DFT results

Crystal & Space group & System & Method & Remark & Static dielectric constant & lab value \\
\hline
B1 magnesium monosulfide & - & - & PBE & - & 16.0 & static permittivity = 11 (rock salt) \\
rock salt rubidium fluoride & Fm$\bar{3}$m & - & PBE & - & 7.3 & static permittivity = 6.5 (NaCl structure, 300 K) \\
ordered Mg$_{0.5}$Zn$_{0.5}$O & R3m & -1.2% biaxial strain parallel to (0001) & PBEsol & - & 7.4 & - \\
Zn3SeTe2 & Imm2 & - & PBEsol & doubtful & 11.4 & - \\
aluminum(III) oxide (Al$_{2}$O$_{3}$) & R$\bar{3}$ & uniaxial strain ∥ [0001]: -1% & PBE+D3(BJ) & - & 9.6 & unstrained Al2O3 (corundum, R-3c): static permittivity = 9.8 (substrate ceramic) \\
ideal β-cristobalite germanium(IV) oxide & - & - & PBEsol & - & 5.8 & GeO2 (phase not stated): static permittivity = 7.44 (in the basal plane, 298 K, infrared) \\
zirconium(IV) oxide (ZrO$_{2}$) & P4$_{2}$/nmc & - & r2SCAN & doubtful: two programs disagree under PBEsol & 55.9 & static permittivity = 26 (tetragonal, ceramic, 298 K, at 100 kHz) \\
ordered PbHf$_{0.5}$Ti$_{0.5}$O$_{3}$ & P4mm & - & PBEsol & - & 152.2 & - \\
SnSi9 & I-4 & - & PBEsol & doubtful & 14.4 & - \\
GeSi7C8 & P3m1 & - & PBEsol & - & 10.7 & - \\
RbNaTiF6 & F-43m & - & PBE & - & 5.9 & - \\
cotunnite-type plumbous fluoride & - & +0.5% biaxial strain parallel to (010) & PBEsol & - & 37.5 & unstrained PbF2 (phase not stated): static permittivity = 26.3 (298 K) \\
rhombohedral tetraaluminium tricarbide & - & - & PBEsol & - & 17.2 & - \\
defect chalcopyrite zinc indium telluride & - & - & PBEsol & doubtful & 14.0 & - \\
1T-SnSSe & - & 3 GPa & PBE+D3(BJ) & doubtful & 20.5 & - \\
cadmium monosulfide (CdS) & P6$_{3}$/mmc & uniaxial strain ∥ [11$\bar{2}$0]: +1% & PBEsol & doubtful & 30.3 & unstrained CdS (P63mc): static permittivity = 9.1 \\
MgCdSSe & P3m1 & -1.6% biaxial strain in the (10-10) plane & PBE & - & 8.6 & - \\
half-Heusler HfPtGe & F-43m & - & PBE & doubtful & 21.1 & - \\
alpha-quartz SiO2 & P3221 & +1.2% uniaxial strain along [0001] & PBEsol & - & 4.6 & unstrained SiO2 (α-quartz, P3121): static permittivity = 4.6 (single crystal) \\
digallium trisulfide (Ga$_{2}$S$_{3}$) & Imm2 & 2 GPa & LDA & - & 10.2 & Ga2S3 (γ, F-43m) at ambient pressure: static permittivity = 7.5 (298 K, infrared reflectivity) \\
calcite-type InBO3 & R-3c & -0.5% biaxial strain in the (0001) plane & PBEsol & - & 10.0 & - \\
ordered Sc$_{0.5}$Ga$_{0.5}$N & R$\bar{3}$m & -1% biaxial strain parallel to (0001) & PBEsol & - & 42.2 & - \\
4H-SiC & P63mc & -4.5% biaxial strain in the (0001) plane, other dimensions held & PBEsol & - & 10.2 & unstrained SiC (4H, P63mc): static permittivity = 9.7 (300 K) \\
ilmenite-type MgGeO3 & R-3 & - & PBEsol & - & 10.7 & MgGeO3 (Pbca): static permittivity = 6.8 (polycrystal, microwave dielectric measurement) \\
Zn2SeS & P3m1 & +2% uniaxial strain along [11-20] & r²SCAN+D3(BJ)-ATM & - & 8.9 & - \\
lithium zinc thiophosphate (LiZnPS$_{4}$) & I$\bar{4}$ & 2 GPa & PBE & - & 7.7 & - \\
GaAl3O6 & R-3 & -1% biaxial strain in the (0001) plane & PBEsol & - & 9.7 & - \\
cubic boron monophosphide & - & - & PBEsol & - & 9.5 & static permittivity = 11 \\
ordered Sn$_{0.5}$Si$_{0.5}$O$_{2}$ & F$\bar{4}$3m & 1.5 GPa & PBEsol & - & 4.4 & - \\
beta-gallium mononitride & - & uniaxial strain ∥ [111]: -1.5% & PBE & - & 10.9 & unstrained GaN (zincblende, F-43m): static permittivity = 9.4 (300 K) \\
LuYO$_{3}$ & P3m1 & at the lattice parameters of LaLuO$_{3}$ & PBEsol & - & 37.6 & - \\
ordered In$_{0.5}$Sc$_{0.5}$N & P3m1 & - & PBEsol & - & 13.0 & - \\